First-principles data

According to DFT-PBEsol, Cr2HfN4W (space group P3m1, trigonal) (on the lattice of Cr2WMoN4) (remark: doubtful) has an average DOS within approximately ±0.4 eV of the Fermi level of 0.488 states/eV per atom.
In the lab, FeNbO4 (alloy, Pbcn) shows a band gap of 2.08 eV (photoelectrochemical spectral response). According to hybrid DFT (HSE06), FeNbO4 (space group F222, orthorhombic) has a theoretical band-gap energy of 2.8 eV.
According to MACE-MPA-0 (machine-learned potential), Au2NiPd2Pt3 (space group Fmm2, orthorhombic) has a volume of 16 Å3/atom.
According to DFT-PBE, AlGaIn2O6 (space group R3, rhombohedral) has a volume of 11 Å3/atom.